Calculated properties

Compound & Space group & Case & Theory & Remark & Result & lab value \\
\hline
Hf2TaB6 & P6/mmm & - & RPA@r2SCAN & - & E_f -0.9 eV/atom & - \\
CH3F2NOS & P-1 & at 2 GPa & mBEEF & - & electron effective mass m* 1.22 m_e & - \\
MgGeN2 & R-3m & +1% uniaxial strain along [1-100] & GGA-PBEsol & - & E_strain 1.054 meV per atom; uniaxial stress (tension positive) 3.996 GPa & - \\
Hf3Ta3In2 & I4mm & - & r²SCAN & - & electronic density of states near the Fermi level (within about 0.2 eV) 0.656 states/eV per atom; VRH shear modulus G 63.39 GPa; Young's modulus (Voigt–Reuss–Hill average) 164.1 GPa; elastic stiffness constant C11 248.1 GPa; elastic stiffness constant C12 63.46 GPa; elastic stiffness constant C13 103.2 GPa & - \\
RuCo2Ni & Cm & +4.5% biaxial strain in the (010) plane & GGA-PBEsol & - & cell volume per atom 12 A^3/atom & - \\
Fe6Si & R-3m & spins ferromagnetic & r²SCAN & - & net spin moment 2.1 μB/atom & - \\
C4H6N2Te2Ge & Pmmn & at 1 GPa & HSE06+D3 & - & cell volume per atom 15 A^3/atom & - \\
Ba2RhPdSn4 & Amm2 & - & PET-OMat-S (machine-learned potential) & - & compression modulus 49 GPa & - \\
SiGeO4 & I-4 & +5.4% shear strain between [100] and [001] & HSEsol & - & electron effective mass m* 0.53 m_e & - \\
SrPbZn2Cl8 & I-4 & on the lattice of SrCaZn2Cl8 & DD-r2SCANH & - & calculated smallest direct gap 6.716 eV; median photon energy of the optical transitions 11.24 eV & - \\
Sc3TeS2 & P-3m1 & - & HSE06+D3(BJ) & - & calculated bandgap 0.0 eV & - \\
HfZrVS6 & P312 & - & PET-OMat-S (machine-learned potential) & doubtful: it includes the strain energy of another functional's geometry & E_f -1.3 eV/atom & - \\
La2VNiO6 & R-3 & - & HSE06 & not the ground state & calculated bandgap 2.8 eV & - \\
Cs2RbAgF6 & Fm-3m & - & LDA (VWN) & doubtful: the average over energy may be far from the value at the Fermi level itself, and can even change the other way & electronic density of states near the Fermi level (within about 0.2 eV) 0.964 states/eV per atom & - \\
Ag2S3 & R-3m & at 5 GPa & rVV10 & - & electronic density of states near the Fermi level (within about 0.2 eV) 0.473 states/eV per atom & - \\
C14H10N4O4 & P-1 & - & r2SCAN+D3(BJ) & - & calculated smallest direct gap 2.909 eV & - \\
Zr4CrAlN2 & P-6m2 & - & MACE-MPA-0 (machine-learned potential) & - & cell volume per atom 16 A^3/atom & - \\
RhMn3Ag2 & Pm & - & GGA-PBEsol & - & net spin moment 0.6 μB/atom & - \\
Hf3CuCo2 & P-3m1 & - & PET-OMat-S (machine-learned potential) & - & lowest zone-center optical phonon frequency (negative if imaginary) 53.13 1/cm & - \\
HgInPTe & R3m & - & LDA & - & electronic density of states near the Fermi level (within about 0.2 eV) 0.051 states/eV per atom & - \\
NiO & R-3m & +0.75% uniaxial strain along [1-100] & GGA-PBEsol & - & average lateral strain -0.283 % & - \\
Sc4S3 & Cmmm & -3% biaxial strain in the (001) plane & PET-OMat-S (machine-learned potential) & - & cell volume per atom 19 A^3/atom & - \\
monoclinic Cu2SiS3 & Cc & at 5 GPa & r²SCAN & - & calculated smallest direct gap 1.914 eV & Cu2SiS3 (Cc) at ambient pressure: band gap 2.56 eV (powder) \\
CaAuSb & P63mc & - & WC & doubtful: it relaxed to a cell whose proportions differ from the given one's by over 8% & E_f -0.8 eV/atom & - \\